Cr_Bi (next to 3 Bi) in Bi3Te2S (space group P-3m1, #164) (1 in 18) was studied in rVV10, where its length of lattice vector a equals 4.374 Å, its c lattice constant equals 23.62 Å, its avg. dopant–NN distance (3 neighbors) equals 2.938 Å and its volume change per atom equals -2.166 %. Within HSE06 hybrid DFT, Cd4Hg6Se4TeS5 (space group Pm) is found to have a calculated band-gap energy of 0.39 eV. Within DFT (PBEsol), LiOH (space group Ama2, #40) is found to have a mean atomic volume of 7.6 Å³ per atom. In the lab, LiOH (P4/nmm) shows a volume of 9.08 Å³/atom (diffraction). Within MS1, Al2YBiO6 (space group Cm, #8) (remark: doubtful: it includes the strain energy of another functional's geometry) is found to have a ΔH_mix relative to AlBiO3 (C2/m) and AlYO3 (C2/m) of 38.12 meV per atom. CaFeOSe (space group P21, #4) was studied in HSE06 hybrid DFT, where its calculated maximum gap around the Fermi energy equals 2.891 eV, its calculated E_gap (HOMO-LUMO) equals 2.891 eV and its largest on-site spin moment equals 3.322 μ_B. When CaFeOSe (Cmc21) is measured, the ordered moment is 3.52 μB (for Fe, 5 K, powder neutron diffraction). When CaFeOSe (orthorhombic layered, corner-shared FeSe2O2 tetrahedra, Pnma) is measured, the band gap is 1.83 eV (single crystal, 300 K, single-crystal optical absorption). Within HSE06 hybrid DFT, CaPb2Te3(10-10) surface (space group P-3m1, #164) (11.8 Å film) is found to have a surface energy σ of 0.44 J m-2. Within HSE06 hybrid DFT, Vac_Cd^× in Na6CdGe2 (space group C2/m, #12) (36-atom cell) is found to have a DOS near EF (about ±0.4 eV) of 0.285 states/eV per atom. Within r²SCAN+D4+SOC, Ag_Zn (site 3 of 3) in SrZn11 (space group I41/amd, #141) (1 in 22) is found to have a DOS near EF (about ±0.4 eV) of 0.194 states/eV per atom. Within DFT (PBEsol), InGa4Al(1 0 0) surface (space group C2/m, #12) (10.2 Å film) is found to have an E_vac − EF of 4.16 eV. Within PET-OMAD-S+D3(BJ) (machine-learned potential), Mg2SeI2 (space group P-3m1, #164) is found to have a mean atomic volume of 25.9 Å³ per atom. Within HISS, La4SnAsS2 (space group P2/m, #10) is found to have a DOS near EF (about ±0.4 eV) of 0.243 states/eV per atom. Within DFT-LDA, In_Y^× in Y3PtAuAgIn3 (space group P3, #143) (27-atom cell) is found to have a DOS near EF (about ±0.4 eV) of 0.437 states/eV per atom. Within PBE0, Ge_S^× (next to 1 Cr, 1 Cu and 2 Ge) in CuCrGeS4 (space group C2/m, #12) (28-atom cell) (remark: doubtful: the moment doesn't fit the electron count, so bands are partly filled on this k-mesh) is found to have a calculated E_gap (HOMO-LUMO) of 0.000 eV, a total magnetic moment per cell of 1 μ_B and a largest on-site spin moment of 3.174 μ_B. LiSrZnF6(11-20) surface (space group P312, #149) (7.7 Å film) was studied in DFT (PBEsol), where its DOS near EF (about ±0.2 eV) equals 0.873 states/eV per atom. Within HSE06 hybrid DFT, Pb_Hf in HfSe (space group I41md, #109) (1 in 18) is found to have a calculated E_gap (HOMO-LUMO) of 0.000 eV. Within DFT-LDA, CoTeS2 (space group R-3m) is found to have a DOS near EF (about ±0.4 eV) of 0.532 states/eV per atom. A two-dimensional crystal of MgV2Cl6 (space group C2/m, #12) (1 layer) was studied in HSE06+D3(BJ) (remark: not the ground state), where its IP equals 6.43 eV. The (10-10) surface of Ba2Ag3In6 (space group P-62m) (7.4 Å film) was studied in DFT (PBEsol), where its E_vac − EF equals 3.08 eV. Hf5ZrC3N3 (space group P3m1, #156) was studied in HSE12s, where its DOS near EF (about ±0.4 eV) equals 0.186 states/eV per atom. Ca2Rh(1 0 1) surface (space group I4/mcm, #140) (4.6 Å film) was studied in r²SCAN+SOC, where its E_vac − EF equals 2.86 eV. Within DFT (PBEsol), the (10-10) surface of NbNi2 (space group P63/mmc) (12.3 Å film) is found to have an E_vac − EF of 4.37 eV. Within PET-OMat-S (machine-learned potential), spinel MnNi2O4 is found to have a bulk elastic modulus of 149 GPa. Ir3Se2Te4(1 1 0) surface (space group C2/m, #12) (11.6 Å film) was studied in r2SCAN meta-GGA, where its surface energy σ equals 1.15 J m-2. A neutral N interstitial in TaNb6In (space group Pm-3) (32-atom cell, from the pure elements) was studied in HSE06 hybrid DFT (remark: doubtful: it includes the strain energy of another functional's geometry), where its E_f equals -1.44 eV. Within r²SCAN+SOC, ordered Sn0.3125Ge0.3125Si0.375 (space group Cm, #8) is found to have a ΔHf of 0.14 eV/atom. Within r2SCAN meta-GGA, Mo_V in TiAl3-type VPd3 (20% Mo) is found to have a DOS near EF (about ±0.4 eV) of 0.827 states/eV per atom, a spin polarization near the Fermi level of 32.98 %, a total magnetic moment per cell of 5.574 μ_B and a largest on-site spin moment of 1.599 μ_B. Within HSE06 hybrid DFT, SrCuGaN(1 0 0) surface (space group P4/nmm, #129) (15.0 Å film) is found to have a calculated band-gap energy of 0.00 eV. The (100) surface of RhGa3 (space group P42/mnm) (12.9 Å film) was studied in r2SCAN meta-GGA, where its surface energy σ equals 1.44 J m-2. Within optB88-vdW, SrPtGa (space group P-6m2) is found to have a DOS near EF (about ±0.2 eV) of 0.592 states/eV per atom and an average Fermi velocity of 5.815 10⁵ m/s. Within HSE06+D3(BJ), vanadium at the tantalum position (next to 1 S and 5 Se) in TaWSSe3 (space group Cm, #8) (1 in 4) is found to have a DOS near EF (about ±0.4 eV) of 0.103 states/eV per atom, a spin polarization near the Fermi level of -1.93 %, a total magnetic moment per cell of 1.976 μ_B and a largest on-site spin moment of 1.787 μ_B. Nb2Mn2Ru2AlGa (space group P-4m2, #115) was studied in r2SCAN meta-GGA, where its net magnetic moment μ equals 0.25 μ_B/atom. Pt_Sn in rutile SnO2 (space group P42/mnm, #136) (1 in 8) was studied in r2SCAN meta-GGA, where its length of lattice vector a equals 4.739 Å, its c lattice constant equals 3.208 Å, its avg. dopant–NN distance (6 neighbors) equals 2.029 Å and its volume change per atom equals -1.148 %.